Simulation summary

PBEsol+SOC predicts that Ti2ZrN3 in Immm has a density of states at the Fermi level of 0.421 states/eV per atom.
r2SCAN predicts that 6R-CaGe2 has a density of states at the Fermi level of 0.101 states/eV per atom.
r2SCAN predicts that NiCoWMn in Fmmm has a density of states at the Fermi level of 1.073 states/eV per atom.
SCAN gives bcc Fe in Im-3m ([110] axis strained by +2.25%, remaining dimensions unchanged) a density of states at the Fermi level of 0.879 states/eV per atom, a mean Fermi velocity of 4.122 10⁵ m/s, a spin polarisation near the Fermi level of -63.26 % and a largest spin moment on one atom of 2.570 μB. When unstrained Fe (α, Im-3m) is measured, the ordered moment is 2.175 μB (for Fe, 300 K, spin moment).
LDA predicts that MoP in P63/mmc (+3% (0001) biaxial strain) has a density of states at the Fermi level of 0.406 states/eV per atom, a mean Fermi velocity of 6.038 10⁵ m/s, an energy relative to the unstrained cell of 30.14 meV/atom and a mean in-plane stress, positive in tension of 10.63 GPa.
PBEsol gives NiS in Fm-3m (+1% (001) biaxial strain) a density of states at the Fermi level of 0.662 states/eV per atom, a mean Fermi velocity of 6.870 10⁵ m/s, an energy relative to the unstrained cell of 2.257 meV/atom and a mean in-plane stress, positive in tension of 3.181 GPa.
vdW-DF-cx predicts that VN in P4/nmm (at 8 GPa) has a density of states at the Fermi level of 0.742 states/eV per atom and a mean Fermi velocity of 4.655 10⁵ m/s.
LDA gives AlGaMn2Ge2 in P4mm (-0.8% (110) biaxial strain) a density of states at the Fermi level of 0.850 states/eV per atom, a spin polarisation near the Fermi level of -73.69 % and a largest spin moment on one atom of 1.574 μB.
PBE predicts that Mn4N in Pm-3m (+2.4% biaxial strain in (111), no Poisson relaxation) (remark: doubtful) has a density of states at the Fermi level of 1.141 states/eV per atom, a spin polarisation near the Fermi level of 59.46 % and a largest spin moment on one atom of 3.313 μB. Experiment gives unstrained Mn4N (ε, Pm-3m) an ordered moment of 3.85 μB (for Mn, 77 K, corner site Mn I (0,0,0), neutron diffraction).
r2SCAN predicts that YNb in P-6m2 has a density of states at the Fermi level of 1.009 states/eV per atom and a mean Fermi velocity of 2.877 10⁵ m/s.
PBE gives Sn2Cu3Au3 in Pm a density of states at the Fermi level of 0.288 states/eV per atom.
r2SCAN gives TaSnSe4 in P2/m a density of states at the Fermi level of 0.469 states/eV per atom.
PBEsol gives NiBi4 in P4/nbm a density of states at the Fermi level of 0.469 states/eV per atom.
PBE gives Cu2MgS2Se in P3m1 (external pressure of 2 GPa) a density of states at the Fermi level of 0.746 states/eV per atom.
WC predicts that rock-salt AlP in Fm-3m has a density of states at the Fermi level of 0.345 states/eV per atom, a mean Fermi velocity of 6.473 10⁵ m/s, a shear modulus (Hill average) of 49.81 GPa, a Young's modulus (Hill average) of 129.5 GPa, an energy relative to the wurtzite structure of 219.7 meV/atom and a Poisson's ratio (Hill average) of 0.300.
WC predicts that δ-AuSn in P63/mmc has a density of states at the Fermi level of 0.332 states/eV per atom and a mean Fermi velocity of 11.69 10⁵ m/s.
r2SCAN predicts that TiCoLa2O6 in Fm-3m has a density of states at the Fermi level of 0.485 states/eV per atom, a spin polarisation near the Fermi level of -100 % and a largest spin moment on one atom of 2.537 μB. When TiCoLa2O6 (P21/c) is measured, the ordered moment is 2.88 μB (for Co, 1.5 K, neutron powder diffraction).
PBE predicts that GaPd2 in P-62m has a density of states at the Fermi level of 0.381 states/eV per atom.
RPBE+D3 predicts that AuSbS2 in C2/m has a density of states at the Fermi level of 0.216 states/eV per atom.
PBE+SOC gives CoTe in P63/mmc (-0.75% biaxial strain in the (0001) plane) a density of states at the Fermi level of 0.818 states/eV per atom.
PBE+D3 gives rock-salt GaAs in Fm-3m a density of states at the Fermi level of 0.586 states/eV per atom, a mean Fermi velocity of 9.121 10⁵ m/s and an energy relative to the zinc blende structure of 308.7 meV/atom.
vdW-DF2 predicts that Ge3Sn3Si2 in Cm (external pressure of 3 GPa) has a density of states at the Fermi level of 0.048 states/eV per atom.
PW91 predicts that fcc Cu (under uniaxial strain of +2% in the [111] direction) has a density of states at the Fermi level of 0.296 states/eV per atom, a mean Fermi velocity of 11.23 10⁵ m/s, an energy relative to the unstrained cell of 2.463 meV/atom and a uniaxial stress, positive in tension of 4.190 GPa.
PBE+D3 gives Ga2S3 in R-3c (lattice parameters set to In2S3 values) a density of states at the Fermi level of 0.020 states/eV per atom.